Calculated properties

Q: What does r2SCAN meta-GGA give for a (010)-oriented surface of Pb5S3Se2 [Immm, #71] (t_film = 6.1 Å)?
A: The mean distance to the nearest neighbour is 2.715 Å, the distance between the film's outermost nuclei is 3.046 Å and the shortest distance between two atoms is 2.663 Å.

Task: estimate the rev-vdW-DF2 result for a neutral Ge vacancy in GeSb2S4 [R3m] (28-atom cell).
Answer: mean outward shift of the defect site's first shell of neighbours -0.102 Å and largest shift of a host atom 0.912 Å

Task: estimate the DFT (PBEsol) result for NaCoOTe [R3m, #160].
Answer: density of states within about 0.2 eV of the Fermi level 0.694 states/eV per atom, mean Fermi velocity 2.320 10⁵ m/s, spin polarisation near the Fermi level -51.01 % and largest spin moment on one atom 1.587 μB

Q: What does DFT (PBEsol) give for a Sn-on-Sc substitution (SnSc) in ScBiO3 [R3c, #161] (on 1 of 6 sublattice sites) (remark: doubtful: it includes the strain energy of another functional's geometry)?
A: The substitution energy is 6.9 eV.

Q: What does PBE0@PBE give for MgZn7S8 [P3m1, #156]?
A: The calculated band gap is 4.1 eV.

Q: What does r2SCAN meta-GGA give for a Zr-on-Nb substitution (ZrNb) in NbRh [P4/mmm, #123] (on 1 of 16 sublattice sites)?
A: The density of states within about 0.4 eV of the Fermi level is 0.830 states/eV per atom.

Task: estimate the PBE+D3(BJ) result for a Sb-on-Nb substitution (SbNb) in TaNbS3Se [P3m1, #156] (on 1 of 4 sublattice sites).
Answer: substitution energy 4.0 eV

When ZrO2 (phase not stated) is measured, the formation enthalpy is -1090 kJ/mol (298 K).
Task: estimate the DFT (PBEsol) result for polar orthorhombic zirconium(IV) oxide.
Answer: formation energy -3.6 eV per atom

Task: estimate the rigid-ion Morse (force field) result for Ba3Zr2SnO9 [Cmmm, #65].
Answer: bulk modulus 171 GPa

Task: estimate the DFT-LDA result for a neutral S vacancy in InGaSSe [P-6m2] (32-atom cell, from the pure elements) (remark: doubtful: it includes the strain energy of another functional's geometry).
Answer: formation energy 3.4 eV

Experiment gives C (Fmmm) a = 2.456, b = 4.254, c = 6.696 Å (diffraction, on the paper's own axes).
Task: estimate the rVV10 result for carbon [Fmmm, #69].
Answer: lattice constant a 2.471 Å and lattice constant b 4.278 Å

Q: What does rVV10 give for the (001) surface of Ti3Sn [Cmcm] (9.4 Å film) (remark: doubtful: it includes the strain energy of another functional's geometry)?
A: The surface energy is 1.7 J/m².